Q: What does GLLB-SC give for ZrSiC₂ [P6₃mc] (under biaxial strain of -0.75% in the (0001) plane)?
A: The directionally averaged hole effective mass (harmonic mean) is 0.788 m_0.

Q: What does DFT (PBE) give for Te₂MoO₉ [P-3m1] (remark: doubtful: the gap is so narrow that the bands may be crossed or inverted)?
A: The theoretical electronic band gap is 0.11 eV.

Q: What does optB88-vdW give for fluorite-type PtAl₂ [Fm-3m]?
A: The volume per atom is 17.5 Å3/atom.
In the lab, it shows a volume of 17.20 Å³/atom (diffraction).

Q: What does DFT (r2SCAN) give for ordered Hf₀.₂₅Zr₀.₇₅O₂ [P-42m]?
A: The theoretical direct band gap is 4.808 eV.

Task: estimate the DFT-LDA result for ordered HfSn₀.₅Si₀.₅O₄ [I-4m2].
Answer: lowest optical-branch frequency at the BZ center (negative for an imaginary mode) 58.50 cm-1, average high-frequency dielectric constant 4.328, static refractive index n(0) averaged over directions 2.080 and double refraction (ne − no) 0.129

Q: What does DFT (PBE) give for Cd₄Hg₂STe₅ [P3m1] (+2% strain applied along the [0001] axis)?
A: The volume per atom is 35.1 Å3/atom.

Task: estimate the DFT (r2SCAN) result for Cd5S4Se [Cm] (+2% biaxial strain in the (010) plane).
Answer: theoretical electronic band gap 1.18 eV

Q: What does PBE0@PBE give for ZnSiN₂ [R3m] (under biaxial strain of -1.6% in the (0001) plane)?
A: The theoretical direct band gap is 2.836 eV.

Q: What does DFT (PBEsol) give for the tantalum oxide Ta₂O₅ [Cmmm] (+1.6% strain applied along the [100] axis) (remark: doubtful)?
A: The conduction-band effective mass is 0.39 m_0.

Q: What does hybrid DFT (HSE06) give for the scandium bismuth iron oxide ScBi₂FeO₆ [R3] (under biaxial strain of -1% in the (0001) plane)?
A: The max. atomic spin moment ms is 4.201 μB.

Q: What does DFT (PBE) give for Y2InGaO6 [P-6m2]?
A: The theoretical electronic band gap is 2.39 eV.

Task: estimate the DFT (PBEsol) result for the potassium lutetium iridium oxide KLuIrO₄ [I4mm].
Answer: volume per atom 12.7 Å3/atom

Task: estimate the LAK result for Al₅BSb₆ [P3m1].
Answer: volume per atom 28.9 Å3/atom

Q: What does PBE+D3(BJ) give for zinc-blende AlAs (+1.2% strain applied along the [001] axis)?
A: The theoretical electronic band gap is 1.59 eV.
Experiment gives unstrained AlAs (F-43m) a band gap of 2.2 eV (298 K).

Q: What does PET-OMAD-S (machine-learned potential) give for ZrO2 [P42/nmc] (+1.5% biaxial strain in the (110) plane)?
A: The volume per atom is 11.3 Å3/atom.
In experiments on unstrained ZrO2 (P42/nmc), the volume is 11.16 Å³/atom (diffraction).

Task: estimate the DFT (PBE) result for ordered Ge₀.₆₂₅Sn₀.₃₇₅ [P3m1] (under biaxial strain of -3% in the (11-20) plane).
Answer: electronic DOS in a window of about ±0.2 eV centered on the Fermi energy 0.093 states/eV per atom, strain energy 18.05 meV per atom and average in-plane stress (tensile positive) -3.328 GPa